Computed values

Measurements on YNbO4 (C2/c) at ambient pressure find a volume of 12.22 Å³/atom (diffraction).
Q: What does AM05 give for YNbO4 (P2/c) (at 7.5 GPa)?
A: The cell volume per atom is 11.5 Å³/atom.

Task: estimate the PET-OMat-S (machine-learned potential) result for Zr3Rh2NiGa3 (P-62m).
Answer: cell volume per atom 16.8 Å³/atom

Q: What does PET-OMat-S (machine-learned potential) give for Ru4GeSi3 (R3) (at 4 GPa)?
A: The cell volume per atom is 13.3 Å³/atom.

Task: estimate the LDA result for WPt2 (I4/mmm).
Answer: cell volume per atom 15.0 Å³/atom

In experiments on LaGe (Cmcm), the volume is 26.46 Å³/atom (diffraction).
Q: What does SevenNet-l3i5 (machine-learned potential) give for LaGe (P2_1/m)?
A: The cell volume per atom is 27.2 Å³/atom.

Task: estimate the PBEsol result for In3S2 (R-3m).
Answer: cell volume per atom 23.8 Å³/atom

Task: estimate the r2SCAN+rVV10 result for SnPb3F4Br4 (Cm) (-1.6% uniaxial strain along [010]) (remark: doubtful: the cells may differ in a second way, such as a distortion that only some of them made, so their differences needn't come from the stated change).
Answer: cell volume per atom 25.9 Å³/atom

Q: What does HSE06 give for BeAg2SnTe3Se (P1)?
A: The cell volume per atom is 28.8 Å³/atom.